DFT results

formula; symmetry; system; method; remark; result; experiment
hexagonal YRh6As4; P-6m2; -; DFT (r2SCAN); -; total magnetic moment per atom 0.00 μ_B/atom; -
rhombohedral Ba13CaAcBi7In6O42; R3; -; r2SCANh; -; total magnetic moment per atom 0.00 μ_B/atom; -
orthorhombic Pd2Ag3; Immm; -; r2SCAN+rVV10; -; "density 11.18 g/cc; decomposition energy ΔEd (compound minus competing phases) 16 meV/atom; cohesive energy (E_coh) 3.74 eV atom⁻¹; density of states at the Fermi level 0.32 per eV per atom"; -
W3Te3Se2S; Pnnm; -; the study of doping limits (r2SCAN+rVV10, against HSE06's band edges); -; upper limit of the Fermi level under n-type doping, measured down from the CBM -0.96 eV; -
cubic MnRh3IrGa3; Fd-3m; (1 1 0) slab; DFT (r2SCAN); -; surface energy 1.80 J/m^2; -
MgTe; F-43m; (100) surface; DFT (r2SCAN); -; surface energy 0.55 J/m^2; -
tetragonal K2MgSiTe2S2; P-42_1m; -; DFT (r2SCAN); -; "shear modulus 10 GPa; modulus of elasticity 25 GPa"; -
orthorhombic TaPd3; Pmmn; (0 0 1) slab; DFT (r2SCAN); -; work function Φ 4.83 eV; -
tetragonal MnIn4As5; I-4; -; DFT (r2SCAN); -; total magnetic moment per atom 0.40 μ_B/atom; -
Nb2MoO8; P1; (101) surface; DFT (r2SCAN); -; surface energy 0.71 J/m^2; -
inverse perovskite La3InO; -; (1 0 0) slab; DFT (r2SCAN); on the La2O side of (100), with the saddle 1.49 eV below the gas; kinetic barrier to dissociative adsorption of N2 gas with the r2SCAN meta-GGA 0.00 eV; -
SrHf7N8; Fm-3m; -; DFT (r2SCAN); -; surface energy of the most stable facet and termination 0.79 J/m^2; -
Au2InGaAlSn; P-4m2; -; DFT (r2SCAN); -; "shear modulus 26 GPa; modulus of elasticity 71 GPa"; -
hexagonal SrNb4O8; P6_3/mmc; treated as non-magnetic; DFT (r2SCAN); -; E_f -2.78 eV atom⁻¹; -
tetragonal Zn2SiSe4; I-42m; -; hybrid DFT (HSE06); -; calculated electronic band gap 3.03 eV; -
tetragonal PdPt4SiSb; P4/mmm; -; DFT (r2SCAN); -; total magnetic moment per atom 0.00 μ_B/atom; -
hexagonal ordered AcAs0.2P0.8; P6_3/mmc; elements: metals; r2SCAN+rVV10; another defect is cheaper; lowest antisite pair formation energy 10.08 eV; -
rhombohedral CaMgTe2; R-3m; -; r2SCAN+rVV10; -; "density 4.59 g/cc; cohesive energy (E_coh) 3.70 eV atom⁻¹"; -
hexagonal K2Br; P6_3/mmc; (0001) slab; r2SCAN+rVV10; -; surface energy 0.24 J/m^2; -
trigonal Rh7PdZn6Te; P3m1; (0001) slab; DFT (r2SCAN); -; r2SCAN molecular adsorption energy of H2 -0.87 eV; -
orthorhombic Ir8Pd3Hg3CdGa3Al6; Pmm2; -; DFT (r2SCAN); -; volume 15.1 Å³ per atom; -
Mg2ZnTeS2; Cmc21; Cu on Zn's site; r2SCAN, against HSE06's band edges; -; "defect donor level below the conduction band edge 2.98 eV; acceptor transition level relative to the valence band maximum 1.41 eV; deepest defect transition level, from the nearer of the VBM and CBM 1.41 eV"; -
rhombohedral Sr8As2Te5; R-3m; -; r2SCAN+rVV10; -; E_f -1.79 eV atom⁻¹; -
tetragonal Ba2CuScO4; P4/mmm; -; hybrid DFT (HSE06); -; "calculated minimum vertical gap between the valence and conduction bands 3.54 eV; calculated electronic band gap Eg with SOC included 3.41 eV; density 5.46 g/cc; decomposition energy ΔEd (compound minus competing phases) -41 meV/atom"; -
cubic Mn3GaC; Pm-3m; -; DFT (r2SCAN); -; volume 12.6 Å³ per atom; volume 11.83 Å³/atom (diffraction)
LaZrO3; Pnma; -; DFT (r2SCAN); -; "highest magnetic moment on any atom 0.18 μB; Js 0.00 T; energy change from FM to the most stable non-FM ordering -27 meV per magnetic atom"; -
ZnSi5P; P-3m1; -; r2SCAN+rVV10; -; "density 2.85 g/cc; decomposition energy ΔEd (compound minus competing phases) 40 meV/atom; cohesive energy (E_coh) 4.26 eV atom⁻¹"; -
cubic Li6MgTe4; Fd-3m; -; r2SCAN+rVV10; -; "density 3.47 g/cc; decomposition energy ΔEd (compound minus competing phases) 11 meV/atom; cohesive energy (E_coh) 3.10 eV atom⁻¹"; -
tetragonal Cs2TaNbN4; I-4; (1 1 2) slab; DFT (r2SCAN); may be polar; surface energy 1.42 J/m^2; -
rhombohedral K3Cu3P2; R-3m; -; DD-r2SCANH with spin-orbit coupling; -; calculated electronic band gap 2.26 eV; -
CaTh2Ge2; P4/mbm; (310) surface; DFT (r2SCAN); -; work function Φ 3.27 eV; -
orthorhombic Mg3BeTe4; Pmn2_1; -; DFT (r2SCAN); -; "shear modulus 17 GPa; modulus of elasticity 45 GPa"; -